Calculated properties

hybrid DFT (HSE06) predicts that Al<sub>3</sub>ScZn<sub>2</sub>O<sub>8</sub> [R-3m] (biaxially strained by -0.8% in the (0001) plane) has a theoretical direct band gap of 5.452 eV.

DFT (LDA) gives SnSiO<sub>4</sub> [Pmn2<sub>1</sub>] (biaxially strained by +0.75% in the (100) plane) a theoretical direct band gap of 1.758 eV.

HSE06@PBE gives SnMg<sub>4</sub>SiO<sub>8</sub> [P3m1] (+0.5% [0001] uniaxial strain) a theoretical direct band gap of 4.708 eV.

HSE06@PBE predicts that In<sub>6</sub>P<sub>5</sub>As [R3] has a theoretical direct band gap of 0.922 eV.

WC predicts that InGaAl2O6 [R3] has a theoretical direct band gap of 2.834 eV.

hybrid DFT (HSE06) gives hexagonal diamond silicon (+1.6% [0001] uniaxial strain) a theoretical direct band gap of 1.876 eV. As measured, unstrained Si (Fd-3m) has a smallest direct gap of 3.4 eV (300 K).

PBE0@PBE gives a two-dimensional structure of BiSbSeTe<sub>2</sub> (+1.5% equibiaxial in-plane strain) a theoretical direct band gap of 1.923 eV.

DFT (r2SCAN) gives an isolated sheet of ordered GaTe$_{0.25}$Se$_{0.25}$S$_{0.5}$ (in-plane ε$_{xx}$ = ε$_{yy}$ = +4%) a theoretical direct band gap of 1.743 eV.

HSE03 gives ScMg<sub>4</sub>RbAs<sub>4</sub> [P2/m] a theoretical direct band gap of 1.056 eV.

rev-vdW-DF2 gives α-GeSe [Pnma] (-3% uniaxial strain along [001]) a theoretical direct band gap of 0.720 eV. In the lab, unstrained GeSe (orthorhombic layered, Pnma) shows a smallest direct gap of 1.21 eV (300 K, photoreflectance).

HSE06@PBE predicts that Bi<sub>4</sub>PO<sub>4</sub>Cl [C2/m] (under biaxial strain of -3% in the (001) plane, other dimensions fixed) has a theoretical direct band gap of 0.841 eV.

HSE06@PBE gives Ga<sub>2</sub>MgGeN<sub>4</sub> [I-4] a theoretical direct band gap of 3.260 eV.

HSE06@PBE gives AlGa<sub>2</sub>N<sub>3</sub> [P3m1] (biaxially strained by +2.4% in the (10-10) plane) a theoretical direct band gap of 2.990 eV. In experiments on AlGa2N3 (alloy, P63mc), the band gap is 4.09 eV (film, photoluminescence peak).

hybrid DFT (HSE06) gives HgZnSe2 [P3m1] a theoretical direct band gap of 0.838 eV.

GW (G0W0 from PBEsol) predicts that GeSiN<sub>2</sub>O [P2<sub>1</sub>] has a theoretical direct band gap of 5.736 eV.

DFT (PBEsol) gives 10H-zinc sulphide (biaxially strained by +0.5% in the (0001) plane) a theoretical direct band gap of 2.062 eV. As measured, unstrained ZnS (β, F-43m) has a band gap of 3.54 eV (300 K).

PBE0@PBE gives Ge3Sn3N8 [R-3m] a theoretical direct band gap of 2.297 eV.

HSE06@PBE predicts that GaAgK<sub>2</sub>Cl<sub>6</sub> [Fm-3m] has a theoretical direct band gap of 2.045 eV.

PBE0@PBE predicts that Zn<sub>2</sub>CdMgO<sub>4</sub> [P4mm] has a theoretical direct band gap of 4.289 eV.

HSE06+D3(BJ) predicts that Rb<sub>2</sub>Cs<sub>3</sub>Br<sub>2</sub>I<sub>3</sub> [I4/mmm] (+2.4% [001] uniaxial strain) has a theoretical direct band gap of 4.744 eV.

PBE0@PBE gives Sb2S3 [C2/m] (-3% biaxial strain in the (001) plane) a theoretical direct band gap of 1.916 eV. As measured, unstrained Sb2S3 (Pnma) has a smallest direct gap of 1.72 eV (single crystal, optical absorption).

PBE+D3 gives SrFCl [P4/nmm] (in the BaFCl lattice) a theoretical direct band gap of 4.946 eV.

hybrid DFT (HSE06) predicts that CdZnSe2 [P-4m2] has a theoretical direct band gap of 1.378 eV. In experiments on CdZnSe2 (alloy, F-43m), the band gap is 2.1 eV (experimental value quoted from Adachi's 2009 compilation).

r2SCAN+D3(BJ) gives Ti<sub>3</sub>HfO<sub>8</sub> [C2/m] (-1.6% [001] uniaxial strain) a theoretical direct band gap of 2.271 eV.

PBE0@PBE predicts that Pb<sub>2</sub>SbBr [P3m1] (biaxially strained by +1.5% in the (0001) plane) has a theoretical direct band gap of 1.315 eV.

HSE06+D3(BJ)-ATM predicts that LuAgK<sub>2</sub>Cl<sub>6</sub> [Fm-3m] (at 1 gigapascals) has a theoretical direct band gap of 5.519 eV.

PBE0@PBE gives ZrHf<sub>3</sub>O<sub>8</sub> [Amm2] (biaxially strained by +0.8% in the (100) plane) a theoretical direct band gap of 7.205 eV.

revPBE gives beta-Si3N4 [P63/m] a theoretical direct band gap of 4.541 eV. As measured, Si3N4 (c (cubic), Fd-3m) has a band gap of 4.8 eV.

PBE+D3(BJ) predicts that Sn<sub>2</sub>S<sub>3</sub>Se [P2<sub>1</sub>/m] has a theoretical direct band gap of 0.956 eV.

PBE+D3(BJ) predicts that Ca<sub>3</sub>BaO<sub>4</sub> [C2/m] (under biaxial strain of -2.25% in the (010) plane, other dimensions fixed) has a theoretical direct band gap of 2.971 eV.

PBE0 predicts that Si<sub>2</sub>GeSn [Pmm2] (remark: doubtful: the step to a band edge, which was taken from another method's bands, may not hold here) has a theoretical direct band gap of 1.493 eV.

HSE06@PBE gives a two-dimensional structure of Zn<sub>2</sub>NBr (+2% equibiaxial in-plane strain) a theoretical direct band gap of 1.766 eV.